Simulation summary

[DFT-HSE06] Ga1 In1 O3 (space group R-3c, rhombohedral): computed bandgap energy = 3.1 eV; vs experimental value: Ga1 In1 O3 (β-Ga2O3 type, C2/m): band gap = 3.3 eV (approximate)
[DFT-PBE] Ge3 K2 Mg1 Ni4 (space group I4/mmm, tetragonal): computed band gap on the k-point mesh, which may exceed the true gap (0 if below 0.1 eV) = 0.00 eV
[DFT-PBEsol] O8 Si1 Zr3 (space group Pmmm, orthorhombic): cell volume per atom = 10 A^3/atom
[DFT-r2SCAN] KCaWNbO6 (space group F-43m): a-axis lattice constant = 7.936 Å, density = 6.005 g/cm^3, average nearest-neighbor distance = 2.135 Å
[DFT-PBE] CuAu-ordered Al0.5In0.5As (space group P-4m2, tetragonal), uniaxial strain ε = +0.8% along [110]: CBM effective mass = 0.06 m₀
[PET-OMat-S (machine-learned potential)] N3 V1 W2 (space group Pmn21, orthorhombic): bulk modulus B0 = 356 GPa
[PET-OMat-S (machine-learned potential)] Co2 Fe4 Ni1 Pt1 (space group C2/m, monoclinic) (remark: without LO-TO splitting): highest-frequency Γ mode without LO–TO splitting = 291 1/cm
[DFT-PBEsol] Na3 Nb2 O9 Ta1 (space group Cm, monoclinic): computed bandgap energy = 2.1 eV
[MACE-MPA-0 (machine-learned potential)] In3 P1 Sb2 (space group Imm2, orthorhombic), +1.5% strain along the [100] axis, no transverse cell relaxation: strain-induced change in total energy = 1.780 meV atom⁻¹, longitudinal stress in uniaxial tension (+) or compression (−) = 1.153 GPa
[rigid-ion Morse (force field)] O6 Sn1 Sr2 Zr1 (space group Fm-3m, cubic): lowest zone-center optical phonon frequency (negative if imaginary) = -119.0 1/cm
[rev-vdW-DF2] ordered W0.5Mo0.5O3 (space group P21/m, monoclinic), ε_biax = -1% in the (001) plane: distance from tungsten to the furthest atom in its first coordination sphere = 1.990 Å, relative change in the (001) interplanar spacing = 1.646 %
[PET-OMat-S (machine-learned potential)] Ge1 Si1 Ta1 (space group I4mm, tetragonal): cell volume per atom = 16 A^3/atom
[GFN1-xTB (tight binding)] C5 Ti4 W1 (space group R-3m, rhombohedral), uniaxial strain ε = +3.6% along [0001]: strain-induced change in total energy = 12.54 meV atom⁻¹, longitudinal stress in uniaxial tension (+) or compression (−) = 11.42 GPa
[DFT-r2SCAN] C14 HfOs2, uniaxial strain ε = +1.5% along [11-20]: cell volume per atom = 17 A^3/atom
[DFT-r2SCAN] Al2PAs (space group R3m): computed minimum vertical band gap = 2.624 eV
[HSE06+SOC] O2 Ti1 (space group Fm-3m, cubic), cell parameters taken from HfO2: computed minimum vertical band gap = 2.971 eV; vs experimental value: unstrained O2 Ti1 (anatase, I41/amd): smallest direct gap = 3.98 eV (experiment quoted from earlier work)
[MACE-MPA-0 (machine-learned potential)] Cd1 Mn2 Ni1 Sb2 (space group R3m, rhombohedral): Hill shear modulus = 14.57 GPa, Young's modulus (Voigt–Reuss–Hill average) = 39.21 GPa, c11 = 80.56 GPa, c12 = 37.40 GPa, c13 = 29.34 GPa, c33 = 46.35 GPa
[SevenNet-0 (machine-learned potential)] Al2 Cu1 Ti1 (space group P4/mmm, tetragonal): bulk modulus B0 = 121 GPa
[GW (G₀W₀@PBE)] ScGaAl2N4 (space group Pm): computed minimum vertical band gap = 4.351 eV
[RPBE] D019 YAl3 (space group P63/mmc, hexagonal), ε_biax = -3.6% in the (0001) plane (remark: without LO-TO splitting): highest-frequency Γ mode without LO–TO splitting = 299 1/cm
[EAM (force field)] Al2 Cu1 (space group P-3m1, trigonal), ε_biax = +2.4% in the (0001) plane: cell volume per atom = 14 A^3/atom; vs experimental value: unstrained Al2 Cu1 (I4/mcm): volume = 14.96 Å³/atom (diffraction)
[DFT-PBE] Ge7 Pb1 (space group P3m1, trigonal): cell volume per atom = 26 A^3/atom
[DFT (LDA)] Au1 Ga1 O2 (space group P4mm, tetragonal): average DOS within approximately ±0.2 eV of the Fermi level = 0.404 states/eV per atom
[DFT-PBEsol] Bi2 Ni3 Sn2 (space group Cm, monoclinic), uniaxial strain ε = +3% along [100]: average DOS within approximately ±0.2 eV of the Fermi level = 0.462 states/eV per atom, strain-induced change in total energy = 5.988 meV atom⁻¹, longitudinal stress in uniaxial tension (+) or compression (−) = 3.330 GPa
[DFT-PBEsol] Al1 Ni2 O4 (space group Fd-3m, cubic): density = 5.289 g/cm^3, average nearest-neighbor distance = 1.854 Å, a-axis lattice constant = 8.059 Å, Ni-site bond length averaged over the 6 nearest neighbours = 1.981 Å
[SevenNet-l3i5 (machine-learned potential)] TlPO3 (space group P-421c), -0.5% uniaxial strain along [001]: cell volume per atom = 17 A^3/atom
[PBE+D3(BJ)] Al3 B5 N4 P4 (space group Cm, monoclinic): enthalpy of formation = -0.4 eV/atom
[PET-OMat-S (machine-learned potential)] Ga1 N2 Y1 (space group P3m1, trigonal), ε_biax = -2.4% in the (0001) plane: strain-induced change in total energy = 9.522 meV atom⁻¹, mean biaxial stress (tension positive) = -4.361 GPa
[DFT-PBEsol] Ga1 Mn1 Pt2 (space group Fm-3m, cubic), cell parameters taken from Ni2MnGa: magnetization M = 0.9 μB per atom
[DFT-PBE] bcc Fe (space group Im-3m): magnetization M = 2.2 μB per atom; vs experimental value: saturation moment per atom = 2.22 μB (ground state)
[MACE-MPA-0 (machine-learned potential)] ordered Sn0.3Ge0.4Si0.3 (space group Cm, monoclinic), ε_biax = -2% in the (001) plane: strain-induced change in total energy = 5.578 meV atom⁻¹, mean biaxial stress (tension positive) = -1.776 GPa
[DFT-r2SCAN] Ag1 F4 Li1 (space group P21/c, monoclinic), uniaxial strain ε = +1.5% along [100] (remark: doubtful): hole eff. mass (directional harmonic avg.) = 4.547 m₀